Computed values

According to G0W0@PBE, AlVTe2O8 (space group P21/c) (on the r2SCAN+rVV10 structure) has a calculated least direct gap of 4.47 eV. Measurements on it find a band gap of 2.9 eV (UV-vis diffuse reflectance).
At the r²SCAN with HSE06 band edges level, HfNi2Ga on In2AsP(110) (remark: this method failed its lab check) shows an electron barrier of -0.40 eV and a hole barrier of 1.15 eV.
According to HSE06 with a spin-orbit shift, Bi2Te2S on phosphorene has a calculated lower sheet's gap of 1.554 eV and a calculated upper sheet's gap of 0.576 eV.
At the r²SCAN + spin-orbit coupling level, the potassium rhodium oxide K$_4$RhO$_4$ (space group No. 12) shows a magnetic anisotropy constant of 1.15 MJ/m³ and a magnetic anisotropy energy of 1.2 meV per magnetic atom.
According to r²SCAN + spin-orbit coupling, the manganese chromium hafnium sulfide MnCr$_2$HfS$_6$ (space group No. 146) has a magnetic anisotropy constant of -0.12 MJ/m³ and a magnetic anisotropy energy of -0.047 meV per magnetic atom.
According to r²SCAN, intermetallic VNi$_2$Pt$_2$ (space group No. 12) has a field gradient Vzz (Pt) of -10.1 ×10²¹ V/m² and a field gradient's asymmetry (Pt) of 0.16.
According to r²SCAN, intermetallic W$_3$Ni$_2$Ir$_2$ (space group No. 65) has a field gradient Vzz (Ir) of -3.64 ×10²¹ V/m² and a field gradient's asymmetry (Ir) of 0.96.
According to r²SCAN, the yttrium nickel phosphide YNi$_5$P$_2$ (space group No. 71) has a universal anisotropy index of 0.49.
According to r²SCAN with HSE06 band edges, Hf on Sc's site in Ni2Sc2O7 (space group Fd-3m) (in equilibrium with the phases into which the crystal would decompose) (remark: further charges may be stable) has a formation energy with Fermi level in mid gap of -0.29 eV.
According to r²SCAN+rVV10, C$_{12}$H$_{14}$IN$_6$O$_2$S (space group No. 2) has a volume of 11 Å³/atom.
According to r²SCAN+rVV10, the barium copper indium nitride Ba$_{14}$Cu$_2$In$_4$N$_7$ (space group No. 10) has a mean Bader basin volume (Ba) of 31.0 Å³, a mean Bader basin volume (Cu) of 20.4 Å³, a mean Bader basin volume (In) of 44.4 Å³ and a mean Bader basin volume (N) of 18.8 Å³.
According to r²SCAN + spin-orbit coupling, SnGeTe$_2$ (space group No. 62) (remark: The undoped crystal's own electrons and holes change the coefficient by 10 μV/K or more up to 10¹⁸ per cm³ at 300 K, up to 10¹⁹ at 600 K and up to 10²⁰ at 900 K, and the second set's often at heavier doping and lower temperature too. Those values, of which some even have their sign reversed, hang on the gap, and on giving electrons and holes the same relaxation time. r2SCAN usually makes a gap too narrow. HSE06 gives these bands a gap of 0.47 eV) has a undoped Seebeck coefficient (c, 300 K) of -223 μV/K, a undoped Seebeck coefficient (c, 600 K) of -158 μV/K and a undoped Seebeck coefficient (c, 900 K) of -159 μV/K.